Calculations on SnPbO3 [No. 38] with HSE06 yield a calculated band gap Eg of 3.02 eV. In experiments on SnPbO3 (Fd-3m), the band gap is 2.8 eV (powder, UV-vis diffuse reflectance).

Calculations on Sr2H3I [No. 164] with HSE06@PBE yield a calculated band gap Eg of 3.05 eV.

With PBE0, we obtain for BaAuTeF [No. 129] a calculated band gap Eg of 2.18 eV.

Calculations on BaPdF4 [No. 140] (-2.25% biaxial strain parallel to (110)) with HSE06@PBE yield a calculated band gap Eg of 3.43 eV.